Simulation summary

crystal & symmetry & system & theory & result & experimental value \\
\hline
trigonal Ba$_{2}$Al$_{3}$FeO$_{8}$ (barium aluminum iron oxide) & No. 143 & - & OFR2 & maximum local spin moment 3.845 μ_B & - \\
tetragonal Fe$_{4}$Pt intermetallic & No. 87 & - & MS2 & D(E) averaged from about 0.2 eV below to about 0.2 eV above E$_{F}$ 0.603 states/eV per atom; spin polarization around the Fermi energy -35.90 %; maximum local spin moment 2.705 μ_B & - \\
tetragonal NiAuCuIn intermetallic & No. 93 & - & PET-OMat-S (machine-learned potential) & ΔH$_{f}$ -0.07 eV atom⁻¹ & - \\
YFe3B4O12 & R32 & at 16 GPa & PBEsol & maximum local spin moment 4.045 μ_B & - \\
rhombohedral Sr$_{3}$V$_{2}$O$_{8}$ (strontium vanadium oxide) & No. 166 & -1.5% strain applied along the [1$\bar{1}$00] axis & r2SCAN & average volume per atom 14.0 Å3/atom & unstrained Sr3V2O8 (R-3m): volume 14.10 Å³/atom (diffraction) \\
tetragonal K$_{3}$TaSe$_{4}$ (potassium tantalum selenide) & No. 121 & - & HSEsol & calculated lowest direct bandgap 3.339 eV & - \\
orthorhombic PbSnS$_{2}$ (lead tin sulfide) & No. 38 & - & optB88-vdW & conduction-band effective mass 0.22 m0 & - \\
tetragonal Ba$_{7}$Sb$_{3}$N$_{2}$ & No. 139 & 1.5 GPa & SG4 & average volume per atom 32.6 Å3/atom & - \\